First-principles data

With optB86b-vdW, we obtain for Y2NiAuC [P4/mmm] (on the lattice of Y2NiCuC) a density of states within about 0.2 eV of the Fermi energy of 0.639 states/eV per atom and a largest local magnetic moment (spin contribution) of 0.000 μB. With r2SCAN+D3(BJ)-ATM+SOC, we obtain for Ca4BiTe2Br [I4/mmm] (at 0.5 GPa) a cell volume per atom of 31 Å³/atom. Calculations on Sc2SeS [R-3m, rhombohedral] with PBEsol yield an E_f of -1.9 eV/atom. With mBEEF, we obtain for HfZr3Zn2 [P4mm, tetragonal] (in the unit cell of HfZr3Cu2) a density of states within about 0.2 eV of the Fermi energy of 0.943 states/eV per atom. Calculations on CsRbLi2Br2Cl2 [Amm2] with WC (remark: doubtful: it includes the strain energy of another functional's geometry) yield a ΔH_mix relative to CsRbLi2Br4 (Amm2) and CsRbLi2Cl4 (Amm2) of 16.39 meV atom⁻¹. Calculations on AlGa3N3Sb [Cm] with HSE06 yield a cell volume per atom of 17 Å³/atom. With SevenNet-l3i5+D3(BJ) (machine-learned potential), we obtain for Sr2ZnO2ClBr [I4mm, tetragonal] a cell volume per atom of 19 Å³/atom. With r2SCAN, we obtain for In2Al4P3Sb3 [P3m1, trigonal] (in the unit cell of In2Ga4P3Sb3) a calculated bandgap energy of 0.8 eV. With r2SCAN, we obtain for NbWRuCu [Pmm2, orthorhombic] a density of states within about 0.2 eV of the Fermi energy of 0.756 states/eV per atom, an average Fermi velocity of 3.565 10⁵ m/s, an intraband plasma frequency ωp (isotropic average) of 4.761 eV and an orientationally averaged ρλ figure of merit of 9.900 10⁻¹⁶ Ω m². With r2SCAN+rVV10, we obtain for orthorhombic perovskite MgGeO3 an E_f of -2.3 eV/atom. In the lab, MgGeO3 (phase not stated) shows a formation enthalpy of -1208.3 kJ/mol (298 K). With DSH, we obtain for MgCd2Te3 [Cmc21] (-2.25% uniaxial strain along [001]) a calculated direct gap Eg,dir of 2.597 eV. Calculations on HfTi2Pt9 [P-3m1, trigonal] with r2SCAN+SOC yield a cell volume per atom of 15 Å³/atom. With MACE-MPA-0 (machine-learned potential), we obtain for Sr2MgIn3 [Cm, monoclinic] a bulk modulus B of 29 GPa. With rMS-RPBEl, we obtain for MoN [P63/mmc, hexagonal] (under biaxial strain of +1.2% in the (10-10) plane) a cell volume per atom of 10 Å³/atom. As measured, unstrained MoN (P63mc) has a volume of 10.01 Å³/atom (diffraction). Calculations on La2Ga2TeSe3 [Pm, monoclinic] with PBEsol (remark: doubtful: the gap is so narrow that the bands may be inverted) yield a mh* (harmonic average over directions) of 0.282 m0. With r2SCAN, we obtain for Na2In2Se3Te [C2, monoclinic] (remark: without LO-TO splitting) a highest phonon wavenumber at q = 0 (without LO–TO splitting) of 211 cm-1. With BEEF-vdW, we obtain for KAgTe [P4/nmm, tetragonal] (remark: without LO-TO splitting) a highest phonon wavenumber at q = 0 (without LO–TO splitting) of 120 cm-1. With LDA, we obtain for HfZrMoN3 [P63mc] an E_f of -1.6 eV/atom. With MACE-MPA-0 (machine-learned potential), we obtain for Sc3As2Se [Immm] a Voigt–Reuss–Hill shear modulus of 57.37 GPa, a Hill-averaged Young's modulus of 138.2 GPa, a VRH Poisson's ratio of 0.205, a longitudinal acoustic velocity (polycrystalline average) of 5.617 km s⁻¹, a polycrystalline transverse sound velocity of 3.423 km s⁻¹ and an elastic-constant Debye temperature TD of 410.9 K. With HSE06, we obtain for AgScSe2 [I-42d, tetragonal] (in the unit cell of AgInSe2) a calculated direct gap Eg,dir of 3.006 eV. With r2SCAN, we obtain for B2NP [R3m, rhombohedral] (under biaxial strain of -0.75% in the (0001) plane) a cell volume per atom of 9 Å³/atom. With PBEsol, we obtain for BaTiN2 [P4/nmm, tetragonal] a lowest optical phonon frequency at Γ (imaginary shown as negative) of 80.91 cm-1. With PBEsol, we obtain for CaPd2PGe [I4mm, tetragonal] a density of states within about 0.2 eV of the Fermi energy of 0.461 states/eV per atom, a Voigt–Reuss–Hill shear modulus of 39.78 GPa, a Hill-averaged Young's modulus of 106.7 GPa, an elastic constant C11 of 173.2 GPa, an elastic constant C12 of 51.35 GPa and an elastic constant C13 of 98.78 GPa. Calculations on MgGeN2 [R-3m, rhombohedral] (under biaxial strain of -1.5% in the (10-10) plane) with PET-OMAD-S (machine-learned potential) yield a cell volume per atom of 9 Å³/atom.